Simulation summary

According to DFT (r2SCAN), zinc-blende FeN [F-43m] has a DOS near EF (about ±0.2 eV) of 0.548 states/eV per atom and a mean Fermi speed of 4.081 10⁵ m/s.
According to PET-OMAD-S+D3(BJ) (machine-learned potential), tetragonal Ga5P2As3 [I-4m2, No. 119] (+1% uniaxial strain parallel to [100]) has a ΔE vs. the undeformed cell of 0.730 meV/atom and a uniaxial stress (tension positive) of 1.093 GPa.
According to DFT (PBEsol), fcc Cu has an elastic tensor component C44 of 92.64 GPa, a Poisson's ratio νH in the Hill approximation of 0.341, a polycrystalline longitudinal sound velocity of 5.130 km/s, an isotropic aggregate VS of 2.522 km/s and a θD from the mean sound velocity of 375.2 K. Measurements on it find a C44 of 75.4 GPa (at room temperature, by averaging published measurements, on single crystals), a Poisson's ratio of 0.34 (isotropic), a longitudinal speed of sound of 5.01 km/s (298 K), a transverse speed of sound of 2.325 km/s (298 K, annealed) and a Debye temperature of 310 K (fcc, 298 K).
According to DFT (r2SCAN), cubic Pb3CaCs4Br12 [Im-3m, No. 229] has a hole conductivity effective mass (directional harmonic mean) of 0.303 m₀.